Li-Ru-Ga compound LiRuGa$_2$ in Fm$\bar{3}$m
functional: GGA-PBE
volume: 14.0 Å³/atom
measured: volume = 14.03 Å³/atom (diffraction)

aluminum indium phosphide (AlIn$_3$P$_4$) in P$\bar{4}$3m
functional: r²SCAN
volume: 24.3 Å³/atom

HfTiSe$_2$Te$_2$ in Pm
functional: r2SCAN+D3(BJ)
volume: 26.2 Å³/atom

Na$_2$BrCl in P4/mmm
functional: GGA-PBEsol
volume: 24.2 Å³/atom

WMoSe2Te2 in Pmn21
functional: PBE+D3(BJ)
volume: 22.4 Å³/atom

lithium sodium silver oxide (Li$_2$Na$_5$AgO$_4$) in C2/m
functional: MACE-MPA-0 (machine-learned potential)
volume: 14.9 Å³/atom

titanium aluminum silicide (Ti$_2$AlSi$_3$) in Amm2
functional: GGA-PBEsol
volume: 14.4 Å³/atom

Cd$_4$SeTe$_3$ in Cm
functional: MACE-MPA-0 (machine-learned potential)
volume: 35.1 Å³/atom